compound & symmetry & system & functional & result & measured \\
\hline
parascandolaite (KMgF$_3$) & - & under an applied pressure of 3 GPa & DFT-PBEsol & lattice constant a 3.936 Å; density 3.280 g/cm³; mean distance to the nearest neighbour 2.131 Å; shortest distance from K to its first shell of neighbours 2.783 Å; longest distance from K to its first shell of neighbours 2.783 Å; change in volume -3.640 % & KMgF3 (perovskite, Pm-3m) at ambient pressure: a = 4.01 Å (cubic perovskite cell), density = 3.15 g/cm³ (single crystal, 293 K, bulk density) \\
Heusler LiAg$_2$Sn & Fm-3m & - & DFT-PBEsol & lattice constant a 6.548 Å; density 8.077 g/cm³; mean distance to the nearest neighbour 2.835 Å & a = 6.592 Å (X-ray diffraction) \\
ZrSiC2 & R3m & at 20 GPa & DFT (r2SCAN) & lattice constant a 3.185 Å; lattice constant c 16.49 Å; density 4.929 g/cm³; mean distance to the nearest neighbour 1.913 Å; shortest distance from Si to its first shell of neighbours 1.837 Å; longest distance from Si to its first shell of neighbours 1.915 Å & - \\
wurtzite BN & - & +1.6% equibiaxial strain in (11-20) & DFT-PBEsol & lattice constant a 2.571 Å; lattice constant c 4.273 Å; density 3.403 g/cm³; mean distance to the nearest neighbour 1.566 Å; shortest distance from B to its first shell of neighbours 1.566 Å; longest distance from B to its first shell of neighbours 1.601 Å & unstrained BN (wurtzite, P63mc): a = 2.55 Å (300 K), density = 3.48 g/cm³ (300 K) \\
LiZnP & F-43m & at 12 GPa & DFT-PBEsol & lattice constant a 5.435 Å; density 4.274 g/cm³; mean distance to the nearest neighbour 2.353 Å; shortest distance from Zn to its first shell of neighbours 2.353 Å; longest distance from Zn to its first shell of neighbours 2.353 Å; change in volume -12.11 % & LiZnP (F-43m) at ambient pressure: a = 5.76 Å \\
Al$_2$AsSb & P-4m2 & -1.2% [001] uniaxial strain & DFT-PBEsol & lattice constant a 4.207 Å; lattice constant c 5.855 Å; density 4.017 g/cm³; mean distance to the nearest neighbour 2.532 Å; shortest distance from As to its first shell of neighbours 2.499 Å; longest distance from As to its first shell of neighbours 2.499 Å & - \\
cubic perovskite CsHgF$_3$ & Pm-3m & - & DFT (r2SCAN) & lattice constant a 4.597 Å; density 6.675 g/cm³; mean distance to the nearest neighbour 2.489 Å; shortest distance from F to its first shell of neighbours 2.299 Å; longest distance from F to its first shell of neighbours 2.299 Å & a = 4.57 Å (cubic perovskite) \\
rock-salt CsCl & Fm-3m & - & DFT-PBEsol & lattice constant a 6.899 Å; density 3.405 g/cm³; mean distance to the nearest neighbour 3.450 Å; mean distance from Cs to its 6 nearest neighbours 3.450 Å & a = 7.034 Å (rock-salt), density = 3.23 g/cm³ (halite type, high-temperature phase) \\
B3 BeS & - & under an applied pressure of 6 GPa & DFT-PBEsol & lattice constant a 4.762 Å; density 2.527 g/cm³; mean distance to the nearest neighbour 2.062 Å; shortest distance from Be to its first shell of neighbours 2.062 Å; longest distance from Be to its first shell of neighbours 2.062 Å; change in volume -5.401 % & BeS (ZnS type, F-43m) at ambient pressure: density = 2.36 g/cm³; BeS (sphalerite, F-43m) at ambient pressure: a = 4.86 Å (powder) \\
Zn$_2$STe & R3m & - & DFT-PBEsol & lattice constant a 4.047 Å; lattice constant c 19.86 Å; density 5.137 g/cm³; mean distance to the nearest neighbour 2.400 Å & - \\
NiB & Cmcm & - & DFT-PBEsol & lattice constant a 2.894 Å; lattice constant b 7.302 Å; lattice constant c 2.968 Å; density 7.360 g/cm³; mean distance to the nearest neighbour 1.934 Å; shortest distance from Ni to its first shell of neighbours 2.081 Å & a = 2.925, b = 7.396, c = 2.966 Å (diffraction, on the paper's own axes), density = 7.13 g/cm³ (CrB type) \\
wurtzite MgSe & P63mc & - & DFT-PBEsol & lattice constant a 4.220 Å; lattice constant c 6.782 Å; density 3.280 g/cm³; mean distance to the nearest neighbour 2.569 Å; shortest distance from Se to its first shell of neighbours 2.569 Å; longest distance from Se to its first shell of neighbours 2.576 Å & a = 4.145, c = 6.723 Å (hexagonal); MgSe (cubic): density = 4.2 g/cm³ \\
cubic CeO$_2$ & - & under an applied pressure of 10 GPa & DFT-PBEsol & lattice constant a 5.314 Å; density 7.617 g/cm³; mean distance to the nearest neighbour 2.301 Å; shortest distance from O to its first shell of neighbours 2.301 Å; longest distance from O to its first shell of neighbours 2.301 Å; change in volume -4.561 % & CeO2 (Fm-3m) at ambient pressure: density = 7.22 g/cm³; CeO2 (fluorite, Fm-3m) at ambient pressure: a = 5.411 Å (powder, after six TPR/OSC redox cycles, XRD) \\
rock-salt LaSe & Fm-3m & - & DFT-PBEsol & lattice constant a 6.018 Å; density 6.639 g/cm³; mean distance to the nearest neighbour 3.009 Å; mean distance from Se to its 6 nearest neighbours 3.009 Å & a = 6.063 Å (X-ray diffraction) \\
NiAsSe & P2$_1$3 & - & DFT-PBEsol & lattice constant a 5.781 Å; density 7.310 g/cm³; mean distance to the nearest neighbour 2.393 Å & a = 5.847 Å (diffraction); NiAsSe (jolliffeite, Pa-3): density = 7.1 g/cm³ \\
GaAl2NP2 & P3m1 & - & DFT-PBEsol & lattice constant a 3.600 Å; lattice constant c 9.016 Å; density 3.276 g/cm³; mean distance to the nearest neighbour 2.152 Å & - \\